At the GGA-PBE level, CuZnO2 (P3m1) (on the lattice of CdZnO2) (remark: doubtful: a control may not isolate what it is meant to, or may not be quite as described) shows a mean nearest-neighbour distance of 2.010 Å and an average of the 4 shortest interatomic distances from the Cu site of 2.060 Å.
According to revPBE, CdMgSSe (Pmm2) has a hole effective mass (harmonic mean over directions) of 0.423 mₑ.
At the r2SCAN0 level, HgZnSSe (R3m) (+3% biaxial strain in the (0001) plane) shows a theoretical band gap of 1.6 eV.
According to r²SCAN, the lithium nickel manganese oxide Li₂NiMn₃O₈ (R3̄m) (+0.5% biaxial strain in the (0001) plane) (remark: not the ground state) has a maximum local spin moment of 2.582 μB. In experiments on LiNi0.5Mn1.5O4 (P4332), the ordered moment is 2.8 μB (for Mn, at 5 K, by neutron diffraction, on a powder).
At the optB88-vdW level, ordered PbS₀.₅Se₀.₅ (R3̄m) shows an atomic volume of 29 Å3/atom.
According to vdW-DF, LaSbN₂I₂ (Pmm2) (at 4 GPa) (remark: doubtful) has a density of states within about 0.2 eV of the Fermi energy of 0.378 states/eV per atom.
According to GGA-PBE, ordered Si₀.₅Ge₀.₁₂₅Sn₀.₃₇₅ (R3m) (-1.6% biaxial strain in the (0001) plane) has a density of states within about 0.2 eV of the Fermi energy of 0.203 states/eV per atom, an E(ε) − E(0) of 4.749 meV atom⁻¹ and an avg. in-plane stress (+ = tension) of -1.889 GPa.
According to GGA-PBEsol, PbGe2SiO8 (C2) has a theoretical smallest direct gap of 1.773 eV.